Computed values

crystal; space group; case; method; remark; volume [Å³ per atom]; lab value
Ru6Cu2IrCo6; Cm; +1.6% axial strain in the [001] direction; PET-OMat-S (machine-learned potential); not the ground state; 12.7; -
TiCo3B2; P6/mmm; -; r2SCAN; -; 9.6; -
Ba2CuSi2O7; P-421m; at 6 GPa; SevenNet-l3i5 (machine-learned potential); -; 14.8; Ba2CuSi2O7 (P-421m) at ambient pressure: volume 15.19 Å³/atom (diffraction)
B20 CoGe; -; (111) in-plane biaxial strain of +0.75%; PET-OMat-S (machine-learned potential); -; 12.6; -